monoclinic Fe1 Ni1 Pt10 (space group P2/m) | PET-OMat-S (machine-learned potential) (remark: not the ground state; without LO-TO splitting) | highest Γ-point phonon frequency: 201 1/cm
monoclinic N2 Ti1 V1 (space group C2/m), -0.75% [001] uniaxial strain | GFN1-xTB (tight binding) | mean atomic volume: 8.3 Å³/atom
ferroelectric LiTaO3 (space group R3c) | GGA-PBEsol | Voigt–Reuss–Hill shear modulus: 91.55 GPa | VRH Young's modulus: 223.2 GPa | C11: 236.8 GPa | C12: 52.46 GPa | C13: 86.74 GPa [measured: shear modulus = 92.02 GPa (trigonal, 298 K, Hill average of single-crystal elastic constants), Young's modulus = 200 GPa (approximate value), C11 = 233.05 GPa (single crystal, constant field), C12 = 46.43 GPa (296 K, ultrasonic velocities), C13 = 79 GPa]
ZrSn2PtS8 (space group P3m1), +1% uniaxial strain along [1-100] | rev-vdW-DF2 | calculated smallest valence-to-conduction band gap at the same k-point: 1.133 eV
orthorhombic Co2 Ge3 V3 W1 (space group Amm2) | SevenNet-l3i5 (machine-learned potential) (remark: doubtful: it relaxed to a cell whose proportions differ from the given one's by over 8%) | formation enthalpy: -0.27 eV/atom
tetragonal C4 Ti5 (space group I4/m) | GFN1-xTB (tight binding) (remark: without LO-TO splitting) | highest Γ-point phonon frequency: 555 1/cm
orthorhombic Co1 Ir2 Mo1 Si3 Zr2 (space group Amm2) | MACE-MPA-0 (machine-learned potential) | formation enthalpy: -0.83 eV/atom
chalcopyrite MgGeP2, under biaxial strain of +3% in the (001) plane, other dimensions fixed | r²SCAN | hole effective mass (harmonic mean over directions): 0.288 m0 | median optical transition energy: 4.461 eV | strain-induced change in total energy: 18.64 meV atom⁻¹ | average of the two in-plane principal stresses (tension taken as positive): 4.347 GPa